{"formula": "ErAgTe₂", "sg": "P-42₁m, no. 113", "case": "pressurized to 2 GPa", "xc": "mBEEF", "electronic density of states near the Fermi level (within about 0.2 eV) [states/eV per atom]": 1.205, "spin polarization near EF [%]": -92.62, "maximum local spin moment [μ_B]": 2.643}
{"formula": "R-niobium(V) oxide", "case": "+1.2% axial strain in the [001] direction", "measured": "unstrained Nb2O5 (C2/m): volume 14.64 Å³/atom (diffraction)", "xc": "DFT (PBEsol)", "volume [A^3/atom]": 14.0}
{"formula": "Sr₂IrBiO₆", "sg": "P-1, no. 2", "xc": "MACE-MPA-0 (machine-learned potential)", "remark": "not the ground state", "volume [A^3/atom]": 14.7}
{"formula": "Cs₂KYBr₆", "sg": "Fm-3m, no. 225", "case": "(001) biaxial strain, ε = +3.6%", "xc": "PET-OMAD-S+D3(BJ) (machine-learned potential)", "strain energy per atom [meV/atom]": 12.71, "average in-plane stress (tensile positive) [GPa]": 1.343}
{"formula": "Co", "sg": "Fm-3m", "measured": "volume 11.13 Å³/atom (291 K, diffraction)", "xc": "DFT (PBEsol)", "volume [A^3/atom]": 10.4}
{"formula": "CrIn2Se2S2", "sg": "Imma", "case": "spins ferromagnetic", "xc": "DFT (r2SCAN)", "formation enthalpy [eV atom⁻¹]": -0.76}
{"formula": "SrLa₂Nb₂O₉", "sg": "I4/mmm, no. 139", "xc": "MACE-MPA-0 (machine-learned potential)", "lowest q = 0 optical phonon frequency ν_opt (minus sign if imaginary) [cm^-1]": -66.75}
{"formula": "TaRuCuPt", "sg": "Pmmm, no. 47", "xc": "SevenNet-0 (machine-learned potential)", "remark": "doubtful: it relaxed to a cell whose proportions differ from the given one's by over 8%; without LO-TO splitting", "highest Γ-point phonon frequency [cm^-1]": 196}